DFT results

According to HSE, C<sub>5</sub>MoSi<sub>2</sub>Ta<sub>2</sub> (P3m1, no. 156) (P3m1 ordered phase, 36% dissimilar pairs) (remark: doubtful: it includes the strain energy of another functional's geometry) has a total energy with respect to the P3m1 configuration with 43% unlike-atom pairs of -41.34 meV/atom. According to GGA-PBEsol, As<sub>2</sub>Ga<sub>4</sub>InSb<sub>3</sub> (Imm2, no. 44) has a calculated electronic band gap of 0.00 eV. According to LDA, triclinic tetrathiafulvalene (C<sub>6</sub>H<sub>4</sub>S<sub>4</sub>) (P = 1 GPa) has a calculated electronic band gap of 1.53 eV. According to HSE, Cd<sub>3</sub>HgSSe<sub>3</sub> (Pm, no. 6) has a ΔE<sub>f</sub> of -0.63 eV/atom. At the SCAN+rVV10 level, SrPdPt2O6 (Cmmm) shows a ΔE<sub>f</sub> of -1.33 eV/atom. At the SevenNet-0+D3(BJ) (machine-learned potential) level, AsBa<sub>4</sub>Mg<sub>4</sub>O<sub>2</sub>P<sub>3</sub> (Amm2, no. 38) (ε<sub>biax</sub> = -3% in the (010) plane) shows a strain energy of 9.156 meV/atom and an avg. in-plane stress (+ = tension) of -2.310 GPa. According to GGA-PBEsol, Hg<sub>3</sub>In<sub>2</sub>Mg<sub>3</sub>TlY<sub>3</sub> (Imm2, no. 44) has a volume of 23.1 A^3/atom. According to GGA-PBEsol, PbPd<sub>7</sub> (Fm-3m, no. 225) has a mean density of states in a window of roughly ±0.2 eV centred on E<sub>F</sub> of 1.276 states/eV per atom, a Hill shear modulus of 44.41 GPa, a Young's modulus E in the Hill approximation of 123.2 GPa, a C<sub>11</sub> of 211.6 GPa, a C<sub>12</sub> of 166.1 GPa and a C<sub>44</sub> of 69.34 GPa. At the WC level, HfFe4Pt (F-43m) (spins up-up-down-down) shows a net spin moment of 0.00 μB/atom. At the EV93 level, Fe5Ge2 (Ibam) shows a mean density of states in a window of roughly ±0.4 eV centred on E<sub>F</sub> of 0.755 states/eV per atom, a spin polarisation near the Fermi level of -26.92 % and a max. atomic spin moment m<sub>s</sub> of 2.415 Bohr magnetons. Measurements on Cd2GeO4 (Pnma) find a volume of 13.54 Å³/atom (diffraction). According to optPBE-vdW, cadmium orthogermanate (Cd<sub>2</sub>GeO<sub>4</sub>) (Pbam, no. 55) has a volume of 12.1 A^3/atom. According to r²SCAN, Bi<sub>3</sub>In<sub>4</sub>SbSn<sub>4</sub> (P-43m, no. 215) (P = 2 GPa) has a unit cell dimension a of 7.250 Å, a ρ of 7.332 g cm⁻³, an average nearest-neighbour interatomic distance of 3.115 Å, a smallest first-neighbour distance of bismuth of 3.165 Å, a largest Bi–ligand distance in the first coordination shell of 3.165 Å and a (V − V<sub>0</sub>)/V<sub>0</sub> of -4.721 %. According to HSE, GeIn<sub>4</sub>STe<sub>6</sub> (P-3m1, no. 164) (ε<sub>biax</sub> = -3% in the (0001) plane) has a calculated electronic band gap of 0.00 eV. According to r²SCAN, NbPt<sub>6</sub>Sn (P4/mmm, no. 123) has a ρ of 17.88 g cm⁻³, an average nearest-neighbour interatomic distance of 2.782 Å, a unit cell dimension a of 3.992 Å, a unit-cell parameter c of 8.052 Å and an average Nb-site bond length (12 nearest neighbors) of 2.787 Å. According to optPBE-vdW, AuSnSb (P4/nmm) (remark: doubtful) has a mean density of states in a window of roughly ±0.4 eV centred on E<sub>F</sub> of 0.379 states/eV per atom and an energy relative to the ordered F-43m structure of 12.53 meV/atom. According to GGA-PBEsol, Ca2AuP (R3m) has a ΔE<sub>f</sub> of -0.84 eV/atom.